{"compound": "trigonal Sn2GeSi", "space_group": "P3m1, #156", "method": "DFT-LDA", "density of states N(E) averaged over approximately EF ± 0.4 eV [states/eV per atom]": 0.147}
{"compound": "cubic perovskite barium lead oxide", "method": "DFT (PBE)", "remark": "doubtful", "density of states N(E) averaged over approximately EF ± 0.4 eV [states/eV per atom]": 0.101}
{"compound": "Hf2CN", "space_group": "P-3m1", "system": "neutral N vacancy, 36-atom cell", "method": "DFT (PBEsol)", "density of states N(E) averaged over approximately EF ± 0.4 eV [states/eV per atom]": 0.292}
{"compound": "α-wolfram", "method": "WC", "density of states N(E) averaged over approximately EF ± 0.4 eV [states/eV per atom]": 0.486, "direction-averaged ωp [eV]": 7.825, "⟨ρλ⟩ (orientational average) [10⁻¹⁶ Ω m²]": 7.846, "observed": "plasma energy = 6.41 eV (Drude fit by eye to infrared optical constants); W (Im-3m): product of resistivity and mean free path = 10.1 10⁻¹⁶ Ω m² (film, by Fuchs' model, Fuchs-Sondheimer fit of resistivity against thickness)"}
{"compound": "FeB-type MnB", "space_group": "Pnma", "method": "DFT (PBE)", "density of states N(E) averaged over approximately EF ± 0.4 eV [states/eV per atom]": 0.555, "degree of spin polarisation around EF [%]": 21.06, "largest on-site spin moment [Bohr magnetons]": 1.859}
{"compound": "tetragonal AuCuAl4", "space_group": "I422, #97", "system": "neutral Cu on the Au site (Cu_{Au}), cell size N_atoms = 24", "method": "DFT (PBEsol)", "density of states N(E) averaged over approximately EF ± 0.4 eV [states/eV per atom]": 0.335}
{"compound": "trigonal Ta3Nb3CN2", "space_group": "P3, #143", "method": "DFT (PBEsol)", "density of states N(E) averaged over approximately EF ± 0.4 eV [states/eV per atom]": 0.331, "mixing energy relative to TaNbN and TaNbC in the P31m structure [meV atom⁻¹]": -24.07}
{"compound": "hexagonal Rh3Al", "space_group": "P6_3/mmc, #194", "system": "Ga-on-Al substitution (Ga_{Al}), 1 of 6 replaced", "method": "DFT (PBEsol)", "density of states N(E) averaged over approximately EF ± 0.4 eV [states/eV per atom]": 0.990}
{"compound": "cubic Li2AgIn", "space_group": "F-43m, #216", "system": "Cu-on-Ag substitution (Cu_{Ag}), 1 of 8 replaced", "method": "DFT-LDA", "density of states N(E) averaged over approximately EF ± 0.4 eV [states/eV per atom]": 0.333}
{"compound": "cubic V2MoRu", "space_group": "Fm-3m, #225", "method": "DFT-LDA", "density of states N(E) averaged over approximately EF ± 0.4 eV [states/eV per atom]": 0.682}
{"compound": "trigonal HfTaZrN3", "space_group": "P3m1, #156", "method": "DFT (PBE)", "density of states N(E) averaged over approximately EF ± 0.4 eV [states/eV per atom]": 0.355}
{"compound": "TiPBr", "space_group": "Pmmn", "system": "Sn substituting for Ti, 1 in 8", "method": "PBE+D3(BJ)", "remark": "doubtful: the average over energy may be far from the value at the Fermi level itself, and can even change the other way", "density of states N(E) averaged over approximately EF ± 0.4 eV [states/eV per atom]": 0.298}